DFT results

Crystal, Space group, System, measured, Functional, Remark, Result
SnSiO4, C222_1, "Cl replacing O (Cl(O)) (site 2 of 2), with 12.5% chlorine", -, LDA, -, calculated max. energy gap near EF 1.630 eV; calculated gap between the highest occupied and lowest unoccupied levels 0.091 eV
Al2PSb(11-20) surface, R3m, 4.1 Å thin film, -, PBEsol, -, E_vac − E_VBM 5.6 eV
InAlS3(11-20) surface, R3c, 12.7 Å thin film, -, LDA, -, E_vac − E_VBM 6.4 eV
Sn4Ge3, C2/m, "(001) surface, 18.4 Å film", -, optB88-vdW, -, density of states N(E) averaged over approximately EF ± 0.2 eV 0.458 states/eV per atom
ThPd, Pnma, "Ag substituting for Pd, 1 in 16", -, r2SCAN, -, density of states N(E) averaged over approximately EF ± 0.4 eV 0.839 states/eV per atom
Co2AlSi2, P-3m1, "Fe substituting for Al, 1 in 6", -, PBE, -, length of lattice vector a 3.923 Å; c-axis length 4.631 Å; mean dopant–neighbour distance over the 6 closest atoms 2.367 Å; volumetric strain based on volume per atom -0.231 %
tantalum(V) oxide, Cmmm, -, Ta2O5 (phase not stated): band gap 4.2 eV (300 K), PBE0@PBE, -, calculated bandgap 4.7 eV
Y8BiSb3S6, P-6m2, -, -, r2SCAN, doubtful: it includes the strain energy of another functional's geometry, mixing enthalpy with respect to P-6m2 Y4Sb2S3 and P-6m2 Y4Bi2S3 4.661 meV/atom
TaWMo2Se8, P-6m2, "Sb replacing Mo (Sb(Mo)), with 16.7% antimony", -, PBE+rVV10L, -, density of states N(E) averaged over approximately EF ± 0.4 eV 0.289 states/eV per atom
CoPtAl2(110) surface, P4/mmm, 6.4 Å thin film, -, PET-OMat-S (machine-learned potential), -, surface formation energy 1.4 J/m²
MgZn5O6, P3m1, "neutral O-site vacancy (V(O)) (site 6 of 6), cell size N_atoms = 36", -, PBE, -, mean radial shift ⟨Δr⟩ of the defect's first neighbours (negative if inward) -0.069 Å; largest displacement of a host atom 0.307 Å
elemental silver, Cmcm, -, Ag (Fm-3m): volume 17.06 Å³/atom (diffraction), EAM (force field), -, volume per atom 17 Å^3/atom
Ga4Sb3P, P-43m, -, -, PBE, -, incompressibility 50 GPa
indium(III) antimonide, -, "(110) slab, roughly 9 Å in thickness, outermost Sb sites occupied by As", -, r2SCAN, -, CBM depth below vacuum 4.2 eV
InGa5As6, P3m1, "Ge replacing Ga (Ge(Ga)) (site 2 of 5), 1-in-20 replacement", -, r2SCAN, doubtful, substitution energy E_sub 1.5 eV
Mg3ZnSe3S, Amm2, -, -, PBEsol, doubtful: the cell and its end members may not have kept one structure, mixing enthalpy with respect to Cmmm Mg3ZnS4 and Cmmm Mg3ZnSe4 11.43 meV/atom